First-principles data

With an estimate of Eu²⁺'s light (r²SCAN+U ΔSCF and a learned potential's force constants), we obtain for RbBF4 (P42/nmc) an estimated FWHM of the Eu²⁺ emission band at 300 K of 190 meV.